trigonal Hf₈S₁₁ClSe₄ [P3m1, #156]
functional: rVV10
calculated largest gap near EF: 0.658 eV
calculated highest occupied to lowest unoccupied eigenvalue gap: 0.000 eV

pyrochlore La2Ti2O7 [Fd-3m]
functional: r2SCAN meta-GGA
volume per atom: 12.9 Å3/atom
lab value: La2Ti2O7 (P21): volume = 12.65 Å³/atom (diffraction)

rhombohedral GST124 (GeSb₂Te₄) [R3̄m, #166]
functional: r2SCAN meta-GGA
a-axis length: 4.295 Å
lattice constant c: 39.25 Å
lab value: a = 4.252, c = 41.13 Å (21-layer polytype, powder, X-ray diffraction)

hexagonal HfMoN₂ [P6̄m2, #187]
functional: PET-OMat-S (machine-learned potential)
modulus of rigidity (Hill average): 181.7 GPa
aggregate Young's modulus Y (VRH): 452.9 GPa
single-crystal elastic constant C11: 521.9 GPa
single-crystal elastic constant C12: 158.1 GPa
single-crystal elastic constant C13: 176.5 GPa
single-crystal elastic constant C33: 627.4 GPa

tetragonal RuRh₂CoAl₄ [P4mm, #99], (110)-oriented surface, 10.4 Å thin film
functional: r2SCAN meta-GGA
remark: doubtful: it includes the strain energy of another functional's geometry
surface energy per unit area: 2.29 J m⁻²

trigonal CoCu₂ [P3̄m1, #164], (0001)-oriented surface, 6.3 Å thin film
functional: DFT (PBE)
⟨dNN⟩: 2.520 Å
separation of the film's two opposite outermost atomic planes: 4.174 Å
closest atom–atom distance: 2.520 Å

monoclinic NiCuAl [Cm, #8]
functional: MACE-MPA-0 (machine-learned potential)
E_f: -0.28 eV per atom

trigonal CoPtNi [P3m1, #156]
functional: DFT (PBE)
total magnetic moment per atom: 0.93 Bohr magnetons per atom

tetragonal NaBaInGa₂P₄ [P4̄2m, #111]
functional: DFT (PBE)
remark: doubtful: the cell and its end members may not have kept one structure
mixing energy relative to NaBaIn₃P₄ and NaBaGa₃P₄ in the P4̄3m structure: -12.73 meV atom⁻¹

LuGa3 [Pm-3m], (111) surface, 9.6 Å film
functional: r2SCAN+rVV10
calculated E_gap: 0.00 eV
lab value: bulk LuGa3 (Pm-3m): band gap = 0 eV (a metal, no gap)

w-boron nitride, substitutional Si on the B site (SiB), 1 of 18 replaced
functional: DFT (PBEsol)
calculated largest gap near EF: 4.446 eV
calculated highest occupied to lowest unoccupied eigenvalue gap: 0.000 eV
lab value: undoped BN (phase not stated): band gap = 6.4 eV (300 K, indirect)

trigonal Ag₂MnSiO₄ [P3̄m1, #164], substitutional Pb on the Ag site (PbAg), +3% biaxial strain in the (0001) plane (indexed on the ordered cell), 25% Pb doping
functional: DFT (PBEsol)
N(E) within ~0.4 eV of EF: 0.247 states/eV per atom
electron spin polarization in an energy window around EF: -52.59 %
total spin magnetic moment of the cell: 5.469 Bohr magnetons
largest atomic spin magnetic moment: 2.628 Bohr magnetons